crystal	symmetry	experimental value	method	remark	formation energy [eV/atom]
ZrHf3Si4	Pm	-	r2SCAN+rVV10	doubtful: it includes the strain energy of another functional's geometry	-0.91
PbGe9	C2	-	GGA-PBEsol	-	0.18
ScGe2SbSe5	P3m1	-	revPBE	doubtful: it includes the strain energy of another functional's geometry	-0.57
Zn2HfSnO6	R3	-	r²SCAN	doubtful: it includes the strain energy of another functional's geometry	-2.29
trinickel tellurate (Ni3TeO6)	R3	formation enthalpy -1265 kJ/mol (powder, 298 K, transpiration vapour pressure)	GGA-PBEsol	-	-0.89
LiGaIr4O8	F-43m	-	MACE-MPA-0 (machine-learned potential)	-	-0.93
LaZnSb2	P4/nmm	-	r²SCAN	doubtful: it includes the strain energy of another functional's geometry	-0.74
HfTiSiGeO8	I-4m2	-	MACE-MPA-0 (machine-learned potential)	-	-2.83